Computed values

Measurements on MgO (Fm-3m) at ambient pressure find a band gap of 7.77 eV. MgO (Fm-3m) (at 6 GPa) was studied in GW (G0W0@PBE), where its theoretical E_g^dir equals 7.650 eV.
Experiment gives K2S (Fm-3m) a = 7.391 Å (antifluorite) and a density of 1805 kg/m³ (287 K). antifluorite K2S was studied in PBEsol, where its unit-cell parameter a equals 7.344 angstrom, its ρ equals 1.849 g/cm^3 and its nearest-neighbor distance averaged over all atoms equals 3.180 angstrom.
α-Ta (ε_biax = +3% in the (001) plane, all other strains zero) was studied in PBEsol, where its ρλ figure of merit for basal-plane transport equals 4.495 10⁻¹⁶ Ω m², its c-axis resistivity–mean free path product equals 4.180 10⁻¹⁶ Ω m², its strain energy per atom equals 41.33 meV/atom and its mean biaxial stress (tension positive) equals 11.75 GPa.
Within r2SCAN, NaLi2As (Fm-3m) is found to have a reciprocal of the direction-averaged inverse hole effective mass of 0.321 m_e, a G_H of 27.72 GPa, an E_VRH of 66.48 GPa, an elastic stiffness constant C11 of 66.43 GPa and an elastic stiffness constant C12 of 22.00 GPa.
Within PBEsol, CoPtAgAl3 (P4mm) is found to have an E_f of -0.54 eV per atom.
hcp Y (P63/mmc) (-1.5% biaxial strain in the (11-20) plane) was studied in MEAM (force field), where its strain energy per atom equals 3.922 meV/atom and its mean biaxial stress (tension positive) equals -1.273 GPa.
Within GFN1-xTB (tight binding), CoNiSi4 (P4/mmm) is found to have a cell volume per atom of 14.2 Å^3/atom.
Experimentally, BaF2 (fluorite, Fm-3m) at ambient pressure has a = 6.199 Å and a density of 4.83 g/cm³. Within PBEsol, fluorite-type BaF2 (at 5 GPa) is found to have a unit-cell parameter a of 6.023 angstrom, a ρ of 5.329 g/cm^3, a nearest-neighbor distance averaged over all atoms of 2.608 angstrom, a shortest Ba–neighbor distance in the first coordination shell of 2.608 angstrom, a longest Ba bond length in the first coordination shell of 2.608 angstrom and a volumetric strain of -6.664 %.
Experiment gives unstrained Re (P63/mmc) a volume of 14.71 Å³/atom (diffraction). Within r2SCAN, hexagonal close-packed Re ((0001) biaxial strain, ε = -2.4%) is found to have a cell volume per atom of 14.2 Å^3/atom.
Mg2TeSe (Cm) was studied in PBEsol, where its average distance from Te to its 4 nearest neighbors equals 2.760 angstrom and its average distance from Se to its 4 nearest neighbors equals 2.603 angstrom.
NaTlO2 (R-3m) ((0001) biaxial strain, ε = -2%) was studied in PET-MAD-S 1.6 (machine-learned potential), where its cell volume per atom equals 13.0 Å^3/atom.
Within PET-MAD-S 1.6 (machine-learned potential), CuRh (P-3m1) is found to have a cell volume per atom of 12.9 Å^3/atom.
Within PBEsol+D3(BJ), antifluorite Be2C is found to have a theoretical E_g^dir of 4.219 eV.
LaNi2Si2 (I4/mmm) (in the unit cell of LaNi2P2) was studied in PBEsol, where its density of states N(E) averaged over approximately E_F ± 0.2 eV equals 0.767 states/eV per atom.
Within PET-OMat-S (machine-learned potential), Pd2CuIn (P3m1) is found to have a bulk modulus of 110 GPa.
D022 NbPd3 (I4/mmm) was studied in PBE, where its density of states N(E) averaged over approximately E_F ± 0.2 eV equals 0.494 states/eV per atom and its Fermi velocity averaged over the Fermi surface equals 4.420 10⁵ m/s.
Within PBEsol, TaVC (P3m1) is found to have a cell volume per atom of 12.2 Å^3/atom.
Experiment gives KMgF3 (Pm-3m) a longitudinal speed of sound of 6.683 km/s (cubic perovskite, 298 K, Hill average of single-crystal elastic constants, ultrasonic pulse), a transverse speed of sound of 3.938 km/s (perovskite, single crystal, 298 K, Hill average of single-crystal constants, ultrasonic pulse) and a Debye temperature of 556.5 K (cubic perovskite, 293 K, from elastic constants, from room-temperature elastic constants, Hill average, ultrasonic pulse). parascandolaite (KMgF3) was studied in PBEsol, where its polycrystalline longitudinal sound velocity equals 6.624 km/s, its transverse acoustic velocity v_T in polycrystalline form equals 3.895 km/s and its θ_D^el equals 551.6 K.
Within WC, LaSnPb2 (P4/mmm) is found to have an E_f of -0.52 eV per atom.
MgZn3Se4 (I-42m) was studied in PBEsol, where its bulk modulus equals 60 GPa.
In experiments on CoAl (Pm-3m), a = 2.86 Å and the density is 6.04 g/cm³ (cubic, theoretical density). Within PBEsol, B2 CoAl (Pm-3m) is found to have a unit-cell parameter a of 2.823 angstrom, a ρ of 6.343 g/cm^3, a nearest-neighbor distance averaged over all atoms of 2.445 angstrom and an average distance from Co to its 8 nearest neighbors of 2.445 angstrom.
LiNiH2 (P4/mmm) was studied in r2SCAN (remark: doubtful: it includes the strain energy of another functional's geometry), where its energy relative to the composition-weighted average of NiH and LiH in their Fm-3m forms equals 10.91 meV/atom.
Within PBEsol, hexagonal close-packed Li is found to have a ρλ figure of merit for basal-plane transport of 9.883 10⁻¹⁶ Ω m² and a c-axis resistivity–mean free path product of 9.295 10⁻¹⁶ Ω m².
Experiment gives BaSe (NaCl type, Fm-3m) at ambient pressure a smallest direct gap of 3.66 eV (single crystal, 2 K, direct gap at X point). Within GW (G0W0@PBE), rock-salt BaSe (Fm-3m) (at 3 GPa) is found to have a theoretical E_g^dir of 3.096 eV.